| formula | space group | case | functional | remark | result | experiment |
|---|---|---|---|---|---|---|
| Ta2SiGe | P2/m | - | DFT-HSE06 | - | minimum optical phonon frequency ω_min at the Γ point (imaginary modes negative) -91.64 cm-1 | - |
| Ga2Al2P3Sb | Amm2 | - | GFN1-xTB (tight binding) | - | volume per atom 22.9 Å^3/atom | - |
| Au3Cu | Pm-3m | -4.5% uniaxial strain along [111] | DFT-r2SCAN | - | volume per atom 16.0 Å^3/atom | unstrained Au3Cu (Pm-3m): volume = 15.58 Å³/atom (diffraction) |
| Sr3Ca3Pt3Ag2Au | C2 | +1.2% biaxial strain in the (100) plane | DFT-r2SCAN | - | maximum distance from Ag to its first-shell neighbors 3.385 Å; ε_⊥ (normal to the (100) plane) -0.817 % | - |
| Te3SeO8 | C2 | - | MS-B86bl | - | orientationally averaged effective hole mass (harmonic average) 4.068 m_e | - |
| Zr6InGa2N3 | C2/m | - | DFT-HSE06 | - | formation energy from the elements -1.18 eV per atom | - |
| Ga2At3 | I4_1/amd | +1.5% biaxial strain in the (110) plane | SCAN+rVV10 | - | E(ε) − E(0) 0.995 meV atom⁻¹; average in-plane stress (tensile positive) 0.427 GPa | - |
| In2Al3N5 | R3m | at 15 GPa | DFT-r2SCAN | - | minimum optical phonon frequency ω_min at the Γ point (imaginary modes negative) 56.36 cm-1; one-third of the trace of the high-frequency dielectric tensor 5.181; mean long-wavelength refractive index 2.276 | - |
| AgAl | Pm | - | DFT-r2SCAN | - | electron-phonon coupling parameter 0.344; electron mean free path λ (300 K) 12.55 nm | - |
| ZnTi | P4/nmm | - | DFT-HSE06 | - | DOS within ~0.2 eV of E_F 0.720 states/eV per atom; average Fermi velocity 2.999 10⁵ m/s | - |
| Zn3AsBr2Cl | Pm | - | DFT-PBEsol | doubtful | one-third of the trace of the high-frequency dielectric tensor 5.110; mean long-wavelength refractive index 2.260 | - |
| CsLiPdF6 | P312 | - | DFT-PBEsol | - | average electron effective mass 4.39 m_e | - |
| TaFeCoSi | F-43m | - | DFT-r2SCAN | - | volume per atom 12.4 Å^3/atom | - |
| BaSrPb | F-43m | - | DFT-PBEsol | without LO-TO splitting | top zone-centre optical mode 92 cm-1 | - |
| MgCN2 | Pnma | at 1.5 GPa | DFT-PBEsol | - | computed band gap E_g 4.28 eV | - |
| Ba2Mn2FeCoP4 | C222 | at 6 GPa | HSEsol+SOC | - | volume per atom 16.2 Å^3/atom | - |